{"formula": "monoclinic HfSn2PtSe8", "sg": "Cm", "case": "2D form, 2 layers", "xc": "LDA", "calculated band gap Eg [eV]": 0.6}
{"formula": "monoclinic HfSTe", "sg": "P2/m", "case": "2D form, 1 layer", "xc": "BEEF-vdW", "cleavage energy [J m⁻²]": 0.2}
{"formula": "ZrMoGe", "sg": "Pnma", "case": "(001) surface, 8.3 Å film", "xc": "PBEsol", "surface energy σ [J m⁻²]": 2.4}
{"formula": "rhombohedral NiTeS2", "sg": "R-3m", "case": "point defect v_S^{0}, 28-atom cell", "xc": "LDA", "D(E) averaged from about 0.4 eV below to about 0.4 eV above EF [states/eV per atom]": 0.589}
{"formula": "monoclinic Hf2Nb2C3", "sg": "C2/m", "xc": "r2SCAN+SOC", "remark": "doubtful: it includes the strain energy of another functional's geometry", "E_form [eV per atom]": -0.9}
{"formula": "CuAl2-type Ta2Ni", "case": "point defect Ge_Ni, 1 in 8", "xc": "PET-OMat-S (machine-learned potential)", "substitution energy [eV]": -0.2}
{"formula": "cubic Pd2Si", "sg": "Fm-3m", "xc": "PET-OMat-S (machine-learned potential)", "cell volume per atom [Å³/atom]": 16, "experiment": "Pd2Si (P-62m): volume 13.94 Å³/atom (diffraction)"}
{"formula": "tetragonal Sc2InN3", "sg": "P4/nmm", "case": "point defect Si_N (next to 1 In and 5 Sc), 16.7% Si", "xc": "HSE06", "calculated energy gap between occupied and unoccupied states [eV]": 0.000}
{"formula": "cubic RhZnSb", "sg": "F-43m", "case": "point defect Si_Sb, 1 in 8", "xc": "HSE06", "D(E) averaged from about 0.4 eV below to about 0.4 eV above EF [states/eV per atom]": 0.424}
{"formula": "AuGaSe2", "sg": "P42/m", "case": "(101) surface, 17.6 Å film", "xc": "HSE06", "ionization energy [eV]": 6.6}
{"formula": "Cd2HgZn3Te6", "sg": "Pm", "case": "neutral Te vacancy (site 2 of 6), 24-atom cell", "xc": "N12", "calculated largest energy gap near the Fermi level [eV]": 0.889, "calculated energy gap between occupied and unoccupied states [eV]": 0.889}
{"formula": "monoclinic Sc5GeS5", "sg": "C2/m", "case": "point defect Se_S (site 2 of 3), 1 in 20", "xc": "SevenNet-0 (machine-learned potential)", "substitution energy [eV]": 0.4}
{"formula": "NiAuTe4", "sg": "P2/m", "case": "neutral H interstitial, 24-atom cell", "xc": "PBEsol+DMFT", "maximum dynamically screened moment of a d shell in the paramagnetic state [Bohr magnetons]": 0.150, "instantaneous d-shell moment (maximum over sites) [Bohr magnetons]": 1.025}
{"formula": "(010) monoclinic ordered Hg0.6Zn0.4Se0.4Te0.6 surface", "sg": "Cm", "case": "6.5 Å film", "xc": "r2SCAN", "electron affinity (EA) [eV]": 4.0}
{"formula": "(010) monoclinic Au3In2Sn surface", "sg": "P2_1/m", "case": "5.8 Å film", "xc": "r2SCAN", "D(E) averaged from about 0.2 eV below to about 0.2 eV above EF [states/eV per atom]": 0.350}
{"formula": "monoclinic Ti2MnTe6", "sg": "C2/m", "case": "2D form, 1 layer", "xc": "LDA", "D(E) averaged from about 0.2 eV below to about 0.2 eV above EF [states/eV per atom]": 0.472, "spin polarization near the Fermi level [%]": 11.72, "largest on-site spin moment [Bohr magnetons]": 3.449}